First-principles data

* Nb3VC2N2 (Cm): GGA-PBEsol heat of formation -0.77 eV/atom
* niobium pentachloride (NbCl5) (I4/m, #87): PBE+D3(BJ) heat of formation -1.28 eV/atom [measured: NbCl5 (monoclinic, C2/m): formation enthalpy = -797.5 kJ/mol (298 K)]
* ordered MgSn0.5Ge0.5O3 (R3, #146): LAK (remark: doubtful: it includes the strain energy of another functional's geometry) heat of formation -2.39 eV/atom
* ordered Hf0.75Zr0.25S2 (I-42m, #121): DFT-LDA (remark: doubtful: it includes the strain energy of another functional's geometry) heat of formation -1.49 eV/atom
* SrCd2P2 (P-3m1, #164): SevenNet-0 (machine-learned potential) heat of formation -0.61 eV/atom
* KAl4O6I (P6/mmm, #191): DFT-LDA heat of formation -2.45 eV/atom
* ordered Ba3Ge0.5Sn0.5O (P4/mmm, #123): SCAN (remark: doubtful: it includes the strain energy of another functional's geometry) heat of formation -1.48 eV/atom
* titanium disilicide (TiSi2) (Fm-3m, #225): DFT-LDA (remark: doubtful: it includes the strain energy of another functional's geometry) heat of formation 0.08 eV/atom [measured: TiSi2 (Fddd): formation enthalpy = -170 kJ/mol, or -0.59 eV per atom (give or take 0.029, by high-temperature calorimetry)]
* Sb4S3Te3 (Cm): PET-OMat-S (machine-learned potential) (remark: doubtful: it includes the strain energy of another functional's geometry) heat of formation -0.13 eV/atom
* bismuth ferrite (BiFeO3) (R3c, #161), in the ferromagnetic phase: GGA-PBEsol heat of formation -1.23 eV/atom
* ordered Ta0.5Nb0.5N (Imm2, #44): GGA-PBE heat of formation -1.14 eV/atom
* HfWS4 (P-4m2): GGA-PBE heat of formation -0.74 eV/atom
* Ba3Pb3Nb4S16 (C2/m, #12): GGA-PBE heat of formation -1.18 eV/atom
* AlB2N3 (R32, #155): PET-OMat-S (machine-learned potential) (remark: doubtful: it includes the strain energy of another functional's geometry) heat of formation -0.83 eV/atom
* TaMo2ReS8 (Pmm2): rev-vdW-DF2 heat of formation -1.03 eV/atom
* ordered Pt2Ge0.5Si0.5 (Pmc21, #26): GGA-PBEsol heat of formation -0.51 eV/atom